DFT results

crystal; symmetry; case; theory; calculated smallest direct gap [eV]; observed
ordered Sn0.5Ge0.5O2; R-3m; -; SCAN; 2.718; -
Li2TaNbO6; R3; uniaxial strain ε = -1.5% along [11-20]; DFT (PBEsol); 3.483; -
SnO2; P42/mnm; on the lattice of TiO2; HSE06 hybrid DFT; 5.264; unstrained SnO2 (rutile, P42/mnm): band gap = 3.8 eV (powder, UV-vis-NIR diffuse reflectance)
InPbI3; Cmcm; -; DFT (PBEsol); 1.669; -
YAl3O6; R3; uniaxial strain ε = +2.4% along [0001]; GLLB-SC; 8.747; -
SnCdO2; Cmc21; -; PBEsol0; 2.795; -
BiScO3; Pm-3m; -; DFT (PBE); 0.986; -
YGaAl4N6; Cm; -0.5% biaxial strain in the (001) plane; rev-vdW-DF2; 2.994; -
ordered Hg0.5Zn0.5S; Cm; uniaxial strain ε = +1.5% along [010]; DFT-LDA; 0.633; -
alpha-Li3N; -; (0001) in-plane biaxial strain of +1%; AM05; 1.174; -
spinel Ge3N4; -; +3% axial strain along [001] at fixed cross-section; HSE06@PBE; 2.948; -
beta-Si3N4; -; (0001) in-plane biaxial strain of +1%; HSE06@PBE; 6.103; unstrained Si3N4 (c (cubic), Fd-3m): band gap = 4.8 eV
ordered Hf0.5Zr0.5O2; Pc; -; PBE0@PBE; 6.523; -
NaBr; Pm-3m; lattice parameters set to NaCl values; DFT (PBE); 4.083; unstrained NaBr (Fm-3m): band gap = 7.1 eV
PbSiS4; P-4m2; on the lattice of GeSiS4; GW (G0W0@PBE); 1.281; -
CdZnW2O8; P2; -; HSE06@PBE; 4.766; -